Calculated properties

compound  space group  case  method  remark  result  measured
B<sub>4</sub>AsPSb<sub>2</sub>  R3m, no. 160  2/2 SL  revPBE  -  electron effective mass 0.33 m_0  -
PbCl2  P42/mnm  -  LDA (VWN)  -  electron effective mass 0.60 m_0  -
Pb2Sn2Se2TeS  P4/mmm  1 + 1 superlattice  rSCAN  doubtful: it includes the strain energy of another functional's geometry  enthalpy of formation -0.44 eV/atom  -
ScLi  P4/nmm, no. 129  4/4 SL  LDA  -  density of states N(E) averaged over approximately E<sub>F</sub> ± 0.4 eV 1.113 states/eV per atom  -
wurtzite InSb  P63mc  -  PBEsol  -  ⟨d<sub>NN</sub>⟩ 2.810 Å; a 4.581 Å; c lattice constant 7.538 Å; avg. distance from In to its 4 NNs 2.812 Å  InSb (P63mc): a = 4.571, c = 7.522 Å (nanostructure, X-ray diffraction)
AlGaScN<sub>3</sub>  I4mm, no. 107  -  PET-OMat-S (machine-learned potential)  -  Hill shear modulus 142.3 GPa; modulus of elasticity (Hill average) 348.2 GPa; elastic stiffness c11 419.1 GPa; elastic stiffness c12 39.73 GPa; elastic stiffness c13 157.3 GPa; elastic stiffness c33 345.5 GPa  -
ZrTiN<sub>2</sub>  P-6m2, no. 187  -  PBEsol  -  atomic volume 10.6 Å3/atom  -
Cd<sub>2</sub>PCl  P3m1, no. 156  -  PET-MAD-S 1.6 (machine-learned potential)  -  elastic stiffness c44 3.44 GPa; maximum zone-centre vibrational frequency of the computational cell 311.0 cm^-1  -